Within DFT-PBEsol, FeCo₂Mn [No. 123] (remark: doubtful) is found to have a DOS within ~0.4 eV of E_F of 1.084 states/eV per atom, a spin polarisation in the vicinity of the Fermi level of -26.97 % and a largest atomic spin magnetic moment of 2.524 μ_B.
Within PBE+D3(BJ), WS₂ [No. 194] is found to have an effective mass of electrons of 0.50 mₑ.
alpha-CsSnI₃ was studied in DFT-PBE, where its cell parameter a equals 6.304 Å, its ρ_calc equals 4.190 g/cm3, its mean nearest-neighbor separation equals 3.413 Å and its mean interatomic distance between cesium and its 12 nearest neighbouring atoms equals 4.458 Å. As measured, CsSnI3 (Pm-3m) has a = 6.219 Å (α, cubic perovskite, high-temperature phase, stable above 426 K).
FeCoPdNi [No. 47] was studied in revTPSS, where its magnetic moment equals 1.41 μB/atom. In experiments on Fe0.25Co0.25Ni0.25Pd0.25 (alloy, Fm-3m), the saturation moment per atom is 1.458 μB (50 K, isothermal magnetization curve).